Simulation summary

DFT (PBEsol) gives the (10-10) surface of Hf2IrAl3 in P63/mmc (9.0 Å film) a mean density of states in a window of roughly ±0.2 eV centred on E<sub>F</sub> of 0.894 states/eV per atom. r2SCAN meta-GGA predicts that the (11-20) surface of CaZnGe in P63/mmc (4.2 Å film) has an ionization potential of 3.28 eV. r2SCAN meta-GGA gives Rh substituting for W in WP2 in Cmc21 (1 in 12) a lattice parameter along the a axis of 3.186 Å, a cell parameter along the b axis of 11.18 Å, a lattice parameter c of 4.988 Å, an average distance from the dopant site to its 7 nearest neighbors of 2.526 Å and a relative change in mean atomic volume of 0.117 %. r2SCAN meta-GGA predicts that Ta2RhC in R-3m has a mean density of states in a window of roughly ±0.4 eV centred on E<sub>F</sub> of 0.504 states/eV per atom. DFT (PBEsol) predicts that LaLiTe<sub>2</sub> in R-3m, #166 has a calculated energy band gap of 0.91 eV. HSE06 hybrid DFT predicts that the Hg<sub>Zn</sub> defect (site 3 of 4) in ordered ZnS<sub>0.875</sub>Se<sub>0.125</sub> in P-4m2, #115 (x_Hg = 12.5%) has a lattice parameter along the a axis of 3.896 Å, a lattice parameter c of 22.17 Å, an average distance from the dopant site to its 4 nearest neighbors of 2.540 Å and a relative change in mean atomic volume of 3.392 %. r2SCAN+D3(BJ)+SOC gives the ordered Hg<sub>0.2</sub>Zn<sub>0.8</sub>Te (100) surface in I-4m2, #119 (4.4 Å thick film) (remark: doubtful: it includes the strain energy of another functional's geometry) a γ<sub>surf</sub> of 0.33 J/m2. optB88-vdW gives La2Pd3TiGe4 in C222 a mean density of states in a window of roughly ±0.4 eV centred on E<sub>F</sub> of 0.515 states/eV per atom. MS-PBEl predicts that the Ag<sub>2</sub>Te<sub>3</sub> (010) surface in Immm, #71 (13.0 Å thick film) (remark: doubtful) has a mean density of states in a window of roughly ±0.2 eV centred on E<sub>F</sub> of 0.290 states/eV per atom. r2SCAN meta-GGA gives Y2TaNbO8 in C2 a formation energy of -3.56 eV per atom. HISS gives Zn<sub>2</sub>Ni<sub>4</sub>La in I4/mmm, #139 a mean density of states in a window of roughly ±0.4 eV centred on E<sub>F</sub> of 0.367 states/eV per atom. DFT (PBEsol) gives LuYCsBr<sub>7</sub> in Amm2, #38 an isotropic aggregate V<sub>S</sub> of 1.766 km/s and a Debye temperature derived from elastic moduli of 180.3 K. DFT (PBEsol) gives Ru<sub>2</sub>MoTi<sub>3</sub> in P4/mmm, #123 a mean density of states in a window of roughly ±0.4 eV centred on E<sub>F</sub> of 0.670 states/eV per atom. HSE06 hybrid DFT predicts that the (100) surface of Ti2NbZn in I4/mmm (3.9 Å film) has a mean density of states in a window of roughly ±0.2 eV centred on E<sub>F</sub> of 0.697 states/eV per atom. r2SCAN meta-GGA predicts that ordered Hf<sub>2.5</sub>Zr<sub>0.5</sub>PAs in Amm2, #38 has a formation energy of -0.94 eV per atom. DFT-LDA predicts that the ordered Sn<sub>0.25</sub>Ge<sub>0.75</sub> (11-20) surface in R3m, #160 (film thickness: 4.2 Å, termination: H) has a calculated E<sub>g</sub> (direct) of 2.050 eV. HSE06 hybrid DFT gives the Ti<sub>Lu</sub> defect in scheelite VLuO<sub>4</sub> (1 out of 4) (remark: doubtful) a calculated widest DOS gap near the Fermi level E<sub>F</sub> of 1.857 eV. Experimentally, undoped VLuO4 (I41/amd) has a band gap of 3.87 eV (luminescence excitation spectra). MEAM (force field) predicts that the Fe<sub>8</sub>N (101) surface in I4/mmm, #139 (8.3 Å thick film) has a γ<sub>surf</sub> of 2.00 J/m2. HSE06 hybrid DFT gives PdSeO<sub>3</sub> in P2<sub>1</sub>/m, #11 a calculated energy band gap of 2.83 eV. In the lab, PdSeO3 (P21/m) shows an optical gap of 2.71 eV (nanostructure, 2 layers, UV-vis absorption). DFT (PBEsol) predicts that a thin film exposing the (100) face of Ru<sub>2</sub>YGeSi (~8 Å thick, outermost Ru replaced by Co) has a magnetic moment per atom of 0.07 μ_B/atom. r2SCAN+SOC predicts that the (11-20) surface of MoAlN2 in P3m1 (4.5 Å film) has an E<sub>vac</sub> − E<sub>F</sub> of 3.35 eV. optB88-vdW gives the SnCdK<sub>2</sub>S<sub>4</sub> (001) surface in I-42m, #121 (16.8 Å thick film) a conduction band minimum below the vacuum level of 5.65 eV. OFR2 predicts that HfSiO4 in I41/amd (remark: doubtful) has a conduction-band effective mass of 3.22 m0. HSE06 hybrid DFT gives the P<sub>S</sub> defect (site 1 of 2) in ordered AgAlS<sub>1.5</sub>Se<sub>0.5</sub> in C2, #5 (1 out of 12) a calculated widest DOS gap near the Fermi level E<sub>F</sub> of 1.623 eV, a calculated HOMO-LUMO energy gap ΔE<sub>HL</sub> of 0.851 eV, a net spin magnetic moment per cell of 1 Bohr magnetons and a maximum site-projected spin moment of 0.258 Bohr magnetons.